Simulation summary

[r2SCAN meta-GGA] Zn3S2Se (#8), uniaxial [100] strain of -0.8%: lattice parameter a = 14.26 Å, unit-cell edge length b = 3.877 Å, lattice parameter c = 9.261 Å, mass per unit volume = 4.573 g/cm^3, mean NN distance = 2.347 Å, shortest Se nearest-neighbour distance = 2.414 Å
[r2SCAN meta-GGA] Sn2Si3GeN8 (Pm): lattice parameter a = 7.920 Å, unit-cell edge length b = 3.091 Å, lattice parameter c = 8.060 Å, mass per unit volume = 4.824 g/cm^3, mean NN distance = 1.800 Å, conventional unit cell angle β = 117.9 °
[GGA-PBEsol] Cu3In2AlO6 (#12), uniaxial [100] strain of +1%: lattice parameter a = 11.69 Å, unit-cell edge length b = 3.127 Å, lattice parameter c = 9.340 Å, mass per unit volume = 6.035 g/cm^3, mean NN distance = 1.902 Å, shortest O nearest-neighbour distance = 1.812 Å
[r²SCAN+D3(BJ)] MoSeS (C2/m), +2% biaxial strain in the (100) plane: lattice parameter a = 25.85 Å, unit-cell edge length b = 3.299 Å, lattice parameter c = 5.703 Å, mass per unit volume = 5.771 g/cm^3, mean NN distance = 2.455 Å, shortest Mo nearest-neighbour distance = 2.411 Å
[DFT-LDA] YAl3O6 (#146), uniaxial [0001] strain of -1.2%: lattice parameter a = 4.991 Å, lattice parameter c = 12.87 Å, mass per unit volume = 4.769 g/cm^3, mean NN distance = 1.886 Å, shortest Y nearest-neighbour distance = 2.129 Å, maximum first-shell Y–neighbour separation r_max = 2.129 Å
[GGA-PBE] hcp Zn, uniaxial [0001] strain of +2%: lattice parameter a = 2.630 Å, lattice parameter c = 5.219 Å, mass per unit volume = 6.944 g/cm^3, mean NN distance = 2.630 Å, shortest Zn nearest-neighbour distance = 2.630 Å, maximum first-shell Zn–neighbour separation r_max = 3.019 Å; vs experiment: unstrained Zn (P63/mmc): a = 2.665, c = 4.947 Å (293 K), density 7.133 g/cm³ (at STP)
[r2SCAN meta-GGA] VCoNiSi3 (#160): lattice parameter a = 3.782 Å, lattice parameter c = 37.63 Å, mass per unit volume = 5.406 g/cm^3, mean NN distance = 2.316 Å, shortest V nearest-neighbour distance = 2.307 Å, maximum first-shell V–neighbour separation r_max = 2.692 Å
[DFT-LDA] La2RuTiO6 (#225), 5 GPa: lattice parameter a = 7.704 Å, mass per unit volume = 7.595 g/cm^3, mean NN distance = 2.065 Å, shortest Ti nearest-neighbour distance = 1.892 Å, maximum first-shell Ti–neighbour separation r_max = 1.892 Å, volumetric strain = -2.068 %
[PBE+D3(BJ)] NbWS4 (#187), (0001)-plane biaxial strain: +1.5%: lattice parameter a = 3.276 Å, lattice parameter c = 11.97 Å, mass per unit volume = 6.046 g/cm^3, mean NN distance = 2.447 Å, shortest W nearest-neighbour distance = 2.433 Å, maximum first-shell W–neighbour separation r_max = 2.433 Å
[PBE+D3(BJ)] AlBNAs (P-6m2): lattice parameter a = 3.257 Å, lattice parameter c = 6.616 Å, mass per unit volume = 3.463 g/cm^3, mean NN distance = 1.880 Å, shortest Al nearest-neighbour distance = 1.880 Å, maximum first-shell Al–neighbour separation r_max = 1.880 Å
[GGA-PBEsol] FeCoB (#46), (001)-plane biaxial strain: +1.5%: lattice parameter a = 4.210 Å, unit-cell edge length b = 5.050 Å, lattice parameter c = 4.908 Å, mass per unit volume = 7.994 g/cm^3, mean NN distance = 2.114 Å, shortest B nearest-neighbour distance = 2.105 Å
[rev-vdW-DF2] Pb4SnSe4Te (R3m), -2.25% biaxial strain in the (0001) plane: lattice parameter a = 4.292 Å, lattice parameter c = 55.05 Å, mass per unit volume = 7.891 g/cm^3, mean NN distance = 3.057 Å, shortest Pb nearest-neighbour distance = 3.057 Å, maximum first-shell Pb–neighbour separation r_max = 3.211 Å
[r2SCAN meta-GGA] L12 La3In (#221): lattice parameter a = 5.077 Å, mass per unit volume = 6.745 g/cm^3, mean NN distance = 3.590 Å; vs experiment: a = 5.085 Å (diffraction)
[GGA-PBE] Ti2Si3C5 (#156): lattice parameter a = 3.181 Å, lattice parameter c = 13.19 Å, mass per unit volume = 3.450 g/cm^3, mean NN distance = 1.932 Å, shortest C nearest-neighbour distance = 1.869 Å, maximum first-shell C–neighbour separation r_max = 2.101 Å
[PBE+D3(BJ)] GaBNSb (P-6m2), at 1 GPa: lattice parameter a = 3.502 Å, lattice parameter c = 7.045 Å, mass per unit volume = 4.799 g/cm^3, mean NN distance = 2.022 Å, mean bond length between the Sb site and its 3 nearest neighbours = 2.022 Å
[r2SCAN meta-GGA] ZnPb3 (P63/mmc): lattice parameter a = 6.746 Å, lattice parameter c = 5.636 Å, mass per unit volume = 10.27 g/cm^3, mean NN distance = 3.324 Å